Calculated properties

EAM (force field) predicts that CoAg2Cu (space group R3m) has a cell volume per atom of 14.6 A^3/atom.
rev-vdW-DF2 predicts that Ge2SbGaTe5 (space group P3m1, #156) ((0001) in-plane biaxial strain of +3%) has a cell volume per atom of 29.0 A^3/atom.
PET-OMat-S (machine-learned potential) predicts that Cd3S2Te (space group P3m1, #156) has a cell volume per atom of 29.3 A^3/atom.
MEAM (force field) predicts that hcp Fe (space group P63/mmc, #194) has a cell volume per atom of 11.8 A^3/atom. Measurements on Fe (Im-3m) find a volume of 11.78 Å³/atom (diffraction).
MACE-MPA-0 (machine-learned potential) predicts that Ti2SrBaO6 (space group P4/mmm, #123) (P = 3 GPa) has a cell volume per atom of 12.5 A^3/atom.
SevenNet-0 (machine-learned potential) predicts that ZnMg5O6 (space group C2/m, #12) has a cell volume per atom of 9.7 A^3/atom.
WC gives TiZrSr2O6 (space group I4/m, #87) a cell volume per atom of 12.8 A^3/atom.
MACE-MPA-0 (machine-learned potential) predicts that TaZrHf2O8 (space group Pmm2, #25) ((001) in-plane biaxial strain of -1%) has a cell volume per atom of 11.1 A^3/atom.
r2SCAN gives MnP-type PtSi a cell volume per atom of 15.1 A^3/atom. Experimentally, it has a volume of 14.79 Å³/atom (diffraction).
PBE gives Ti2Nb2Co5Ni (space group P4/mmm) (-1.5% uniaxial strain along [110]) a cell volume per atom of 13.2 A^3/atom.
PET-OMat-S (machine-learned potential) predicts that Al2Mo3Ti3C4 (space group P-3m1, #164) (P = 4 GPa) has a cell volume per atom of 12.3 A^3/atom.
PBE predicts that HgCs2O2 (space group I4/mmm, #139) ((001) in-plane biaxial strain of -1%) has a cell volume per atom of 29.8 A^3/atom. Experiment gives unstrained HgCs2O2 (I4/mmm) a volume of 27.46 Å³/atom (diffraction).